DFT results

According to r²SCAN, MgLaAgIn [F-43m, cubic] has a lattice parameter a of 7.364 Å, a mass density of 6.420 g/cc, a ⟨d<sub>NN</sub>⟩ of 3.189 Å and a closest atom–atom distance of 3.189 Å. At the GGA-PBEsol level, the (001) face of lead(IV) oxide [Pnma, orthorhombic] (14.1 Å film) (remark: doubtful: the cells may differ in a second way, such as a distortion that only some of them made, so their differences needn't come from the stated change) shows a surface energy of 1.0 J m⁻². At the MACE-MPA-0 (machine-learned potential) level, Re on the Ga site (ReGa) in MnGaGe [P4/nmm, tetragonal] (1 in 8) shows an energy of substitution of 1.0 eV. At the WC level, the (010) face of ordered CuTe<sub>0.5</sub>Se<sub>1.5</sub> [Cc, monoclinic] (11.4 Å film) shows a VBM depth below vacuum of 4.8 eV. At the BEEF-vdW level, Pt substituting for Au in TiAu2Cu [P4/mmm] (1 in 16) (remark: doubtful: the cells may differ in a second way, such as a distortion that only some of them made, so their differences needn't come from the stated change) shows a density of states within about 0.4 eV of the Fermi energy of 0.620 states/eV per atom, a spin polarization near E<sub>F</sub> of 20.03 %, a total spin moment m<sub>s</sub> of the cell of 7.114 μB and a highest spin magnetic moment among all atomic sites of 0.688 μB. According to PBE0-1/3, ordered In<sub>0.6</sub>Ga<sub>0.4</sub>P [Cm, monoclinic] has a calculated bandgap of 2.6 eV. At the r²SCAN level, Ta<sub>2</sub>MoPd [P4/mmm, tetragonal] shows a density of states within about 0.4 eV of the Fermi energy of 0.767 states/eV per atom. According to HSE, a neutral vacant S site (VS) (next to 1 Cd and 3 Zn) in CdZn<sub>2</sub>S<sub>3</sub> [R3m, rhombohedral] (24-atom cell) has a calculated largest eigenvalue gap in the neighborhood of the Fermi level of 2.095 eV and a calculated HOMO-LUMO gap of 2.095 eV. According to PET-OMat-S (machine-learned potential), La<sub>2</sub>Rh [R-3m, rhombohedral] has an elastic constant C<sub>44</sub> of 15.01 GPa, a Voigt-Reuss-Hill Poisson ratio ν<sub>VRH</sub> of 0.279, a longitudinal sound speed in the polycrystalline material of 2.298 km/s, an aggregate shear-wave velocity V<sub>S</sub> of 1.272 km/s and a Debye temperature from elastic constants of 132.0 K. At the r²SCAN level, the (11-20) face of BaCuBi [P-6m2, hexagonal] (6.9 Å film) shows an electron affinity (EA) of 3.1 eV. According to r2SCAN+rVV10, the (101) face of RuCo<sub>4</sub>Al<sub>5</sub> [P4/mmm, tetragonal] (11.2 Å film) has a density of states within about 0.2 eV of the Fermi energy of 0.345 states/eV per atom, a spin polarization near E<sub>F</sub> of 12.62 % and a highest spin magnetic moment among all atomic sites of 1.905 μB. At the HSE level, C_{i}^{0} in rhombohedral Ba6AgN [R-3] (32-atom cell, μi = μi(pure element)) (remark: doubtful: it includes the strain energy of another functional's geometry) shows an energy of formation of -0.1 eV. At the GGA-PBEsol level, W on the Nb site (WNb) (site 5 of 7) in HfNb<sub>7</sub>C<sub>6</sub>Si<sub>2</sub> [P3m1, trigonal] (14.3% W) shows a density of states within about 0.4 eV of the Fermi energy of 0.380 states/eV per atom. According to r²SCAN, L10 CoPt has a lattice parameter a of 2.675 Å and a c lattice constant of 3.730 Å. In the lab, it shows a = 2.691, c = 3.684 Å (diffraction). At the SCAN+rVV10 level, the (010) face of MgCu<sub>2</sub>SiSSe<sub>3</sub> [Cm, monoclinic] (7.9 Å film) shows a calculated lowest direct bandgap of 2.034 eV. According to GGA-PBEsol, a neutral vacant Pd site (VPd) (site 1 of 4) in Fe<sub>2</sub>RhPd<sub>9</sub> [P4/mmm, tetragonal] (48-atom cell, from the pure elements) has an energy of formation of 1.7 eV. According to vdW-DF-C09, Ge substituting for As in Al2PAs [P-6m2] (1 in 9) (remark: doubtful: it includes the strain energy of another functional's geometry) has an energy of substitution of 1.0 eV. At the HISS+SOC level, the (100) face of ordered AlP<sub>0.8</sub>Sb<sub>0.2</sub> [I-4, tetragonal] (4.4 Å film) shows a calculated bandgap of 0.7 eV. At the HSE level, Tl on the Al site (TlAl) (4-fold site) in Sr<sub>2</sub>Ag<sub>4</sub>ZnAl<sub>3</sub> [P-4m2, tetragonal] (1 in 12) shows an energy of substitution of 0.1 eV. According to HSE, a neutral vacant Ru site (VRu) in RuRh<sub>2</sub>Ga<sub>3</sub> [P-3m1, trigonal] (36-atom cell) has a density of states within about 0.4 eV of the Fermi energy of 0.186 states/eV per atom. At the GGA-PBEsol level, a neutral H interstitial in PtPdNi4 [F-43m] (24-atom cell) shows a density of states within about 0.4 eV of the Fermi energy of 1.603 states/eV per atom, a spin polarization near E<sub>F</sub> of -49.69 %, a total spin moment m<sub>s</sub> of the cell of 11.27 μB and a highest spin magnetic moment among all atomic sites of 0.672 μB. At the DFT-LDA level, the (110) face of RuIrCuAl [P4mm, tetragonal] (8.1 Å film) shows a density of states within about 0.2 eV of the Fermi energy of 0.838 states/eV per atom. According to GGA-PBEsol, Ti<sub>3</sub>Ru [Fm-3m, cubic] has a wavenumber of the lowest-lying optical phonon at the Brillouin zone centre (negative if imaginary) of 171.7 1/cm. According to BEEF-vdW, a (100)-oriented film of LaPdGaAl<sub>2</sub> (about 9 Å thick ({100} on the underlying tetragonal axes), with Tl for the outermost Al) has a work function of 4.2 eV. According to PET-OMat-S (machine-learned potential), Ge on the Ga site (GeGa) in ordered Nb<sub>2</sub>In<sub>0.5</sub>Ga<sub>0.5</sub>B [P-6m2, hexagonal] (1 in 4) has an energy of substitution of -0.5 eV. At the HSE level, Cd on the Ga site (CdGa) (next to 4 Sb) in Ga<sub>7</sub>P<sub>2</sub>As<sub>2</sub>Sb<sub>3</sub> [P1, triclinic] (1 in 14) shows an energy of substitution of 1.0 eV. According to DFT-LDA, the (001) face of La<sub>4</sub>Zn<sub>2</sub>O [I4/mmm, tetragonal] (21.8 Å film) has a density of states within about 0.2 eV of the Fermi energy of 0.761 states/eV per atom. According to WC, bismuth indate [Pnma, orthorhombic] (remark: doubtful: it includes the strain energy of another functional's geometry) has a ΔH<sub>f</sub> of -1.4 eV atom⁻¹. At the HISS level, a (100)-oriented film of CsCdAs (about 9 Å thick (on the ordered crystal's own axes), with P for the outermost As) shows a calculated lowest direct bandgap of 1.302 eV. At the GGA-PBEsol level, a neutral Zr vacancy (next to 2 C and 4 N) in Hf6Zr2CN7 [Pmmm] (32-atom cell) shows a density of states within about 0.4 eV of the Fermi energy of 0.242 states/eV per atom. According to vdW-DF-cx, the (10-10) face of LaIr [P6<sub>3</sub>/mmc, hexagonal] (15.4 Å film) has a density of states within about 0.2 eV of the Fermi energy of 0.469 states/eV per atom. At the r²SCAN level, InSnSb [P3m1, trigonal] shows a lattice parameter a of 4.325 Å and a c lattice constant of 5.495 Å.